DFT results

With G₀W₀@HSE06, we obtain for CdAs2 [I4122] (start: HSE06) a minimum direct G0W0 band gap (HSE06 starting point) of 1.53 eV and an excess of the smallest direct quasiparticle bandgap over the fundamental one in one-shot GW from HSE06 of 0.55 eV.
In the lab, Li2O2 (P63/mmc) shows an optical gap of 3.0 eV (powder, 295 K, UV/Vis diffuse reflectance). Calculations on hexagonal dilithium peroxide (Li₂O₂) [P6̄2m] with G₀W₀@HSE06 yield a minimum direct G0W0 band gap (HSE06 starting point) of 7.66 eV and an excess of the smallest direct quasiparticle bandgap over the fundamental one in one-shot GW from HSE06 of 1.01 eV.
With G₀W₀@HSE06, we obtain for Ba2NH [R-3m] a minimum direct G0W0 band gap (HSE06 starting point) of 2.68 eV and an excess of the smallest direct quasiparticle bandgap over the fundamental one in one-shot GW from HSE06 of 0.25 eV.
With G₀W₀@HSE06, we obtain for half-Heusler LiCdSb (start: HSE06) a minimum direct G0W0 band gap (HSE06 starting point) of 1.15 eV and an excess of the smallest direct quasiparticle bandgap over the fundamental one in one-shot GW from HSE06 of 0.00 eV.
Calculations on rhombohedral K₂Sr₂NF₃ [R3̄m] (start: HSE06) with G₀W₀@HSE06 yield a minimum direct G0W0 band gap (HSE06 starting point) of 3.55 eV and an excess of the smallest direct quasiparticle bandgap over the fundamental one in one-shot GW from HSE06 of 0.11 eV.
Calculations on triclinic BaBiF₆ [P1̄] with G₀W₀@HSE06 yield a minimum direct G0W0 band gap (HSE06 starting point) of 4.82 eV and an excess of the smallest direct quasiparticle bandgap over the fundamental one in one-shot GW from HSE06 of 0.34 eV.
With G₀W₀@HSE06, we obtain for CsPdThCl7 [Pm] (start: HSE06) a minimum direct G0W0 band gap (HSE06 starting point) of 4.38 eV and an excess of the smallest direct quasiparticle bandgap over the fundamental one in one-shot GW from HSE06 of 0.07 eV.
With G₀W₀@HSE06, we obtain for rhombohedral CsRbSn₂O₃ [R3̄m] (start: HSE06) a minimum direct G0W0 band gap (HSE06 starting point) of 2.67 eV and an excess of the smallest direct quasiparticle bandgap over the fundamental one in one-shot GW from HSE06 of 0.00 eV.